DFT results

Task: estimate the HSE06 result for AlSeBr (space group P21/c).
Answer: computed band gap 4.61 eV

Q: What does HSEsol give for TlMoO4 (space group I41/a)?
A: The computed band gap is 0.00 eV.

Q: What does PBE give for FeGa2 (space group Fddd)?
A: The computed band gap is 0.28 eV.

Task: estimate the HSE06 result for AgSbBr4 (space group P2/m).
Answer: computed band gap 1.90 eV

Task: estimate the HSE06 result for RhSCl (space group P63mc).
Answer: computed band gap 2.38 eV

Task: estimate the r2SCAN+U result for MoF3 (space group R-3c).
Answer: computed band gap 4.34 eV

Task: estimate the GW (G0W0@r2SCAN) result for Sr2Lu2S5 (space group Amm2) (start: r²SCAN).
Answer: computed band gap 2.17 eV

Task: estimate the G0W0 with spin-orbit coupling result for Tl2BrCl (space group Pmn21).
Answer: computed band gap 3.68 eV

Task: estimate the HSE06 result for La4Sn2ICl3 (space group P3m1).
Answer: computed band gap 0.29 eV

Task: estimate the r2SCAN+rVV10 result for V2SI2 (space group I4/mmm).
Answer: computed band gap 0.75 eV

Q: What does r2SCAN+rVV10 give for TbH2Br (space group R-3m) (remark: 4f levels left out)?
A: The computed band gap is 1.99 eV.

Q: What does HSE06 give for PbBi4Te7 (space group P-3m1)?
A: The computed band gap is 0.74 eV.
Experimentally, it has a band gap of 0.2 eV.

Q: What does r²SCAN give for LaZrSi (space group P4/nmm)?
A: The computed band gap is 0.00 eV.

Task: estimate the r2SCAN+D4 result for H2SeO3 (space group P-1).
Answer: computed band gap 4.63 eV

Task: estimate the PBE result for HoRu2Ge2 (space group I4/mmm) (remark: 4f levels left out).
Answer: computed band gap 0.00 eV

Task: estimate the PBEsol result for Cr4Fe5Ge2 (space group R-3m).
Answer: computed band gap 0.00 eV

Task: estimate the HSE06 result for PbPdF4 (space group I4/mcm).
Answer: computed band gap 3.05 eV

Q: What does r2SCAN+rVV10 give for K2OsCl4F2 (space group I4/mmm)?
A: The computed band gap is 0.96 eV.

Task: estimate the r2SCANh result for Na3AlP2 (space group Ibam).
Answer: computed band gap 2.36 eV

Q: What does r²SCAN give for ThCoNi4 (space group P-6m2)?
A: The computed band gap is 0.00 eV.

Task: estimate the HSE06 result for Rb2CuSbCl6 (space group Fm-3m).
Answer: computed band gap 1.62 eV

Q: What does HSE06 give for TlVS3 (space group P63mc)?
A: The computed band gap is 0.22 eV.

Q: What does r²SCAN give for Cs2BiGaF6 (space group C2/m)?
A: The computed band gap is 0.83 eV.

Task: estimate the DD-r2SCANH with spin-orbit coupling result for BaSrZnWO6 (space group F-43m).
Answer: computed band gap 5.21 eV
When BaSrZnWO6 (Fm-3m) is measured, the band gap is 3.5 eV (powder, 295 K, diffuse reflectance).